HSE06@PBE gives Föppl-structure LiO a calculated E_g^dir of 4.226 eV. In experiments on it, the optical gap is 3.0 eV (powder, 295 K, UV/Vis diffuse reflectance).

GGA-PBEsol gives a lead-on-indium substitution in InSi2TaO8 (space group I-4m2, tetragonal) (1/4 substitution) a net spin magnetisation per cell of 1 Bohr magnetons and a highest spin magnetic moment among all atomic sites of 0.584 Bohr magnetons.

HSE06 hybrid DFT gives InAs (space group P3m1, trigonal) a calculated largest energy gap near the Fermi level of 0.595 eV and a calculated highest occupied to lowest unoccupied eigenvalue gap of 0.595 eV. In the lab, InAs (phase not stated) shows a band gap of 0.36 eV (300 K, thermal band gap).

revPBE+D3(BJ) predicts that InBAlAs3(100) (space group Imm2, orthorhombic) (slab thickness = 7.6 Å) (remark: doubtful: it includes the strain energy of another functional's geometry) has a surface energy per unit area of 0.9 J/m2.

GGA-PBE gives the (010) surface of HfZrTiN3 (space group Imm2) (9.0 Å film) a density of states within about 0.2 eV of the Fermi energy of 0.467 states/eV per atom.

PBE+D3(BJ) predicts that a two-dimensional (2D) nanosheet of InSb2S4Cl (space group C2/m, monoclinic) (layer count 2) has an ionization energy of 5.9 eV.

GGA-PBEsol gives CuNiSeS (space group P3m1, trigonal) a mean atomic volume of 17 Å³ per atom.

GGA-PBEsol gives Ta2NbC3 (space group P-3m1, trigonal) a lattice constant a of 3.142 Å and a cell length c of 7.705 Å.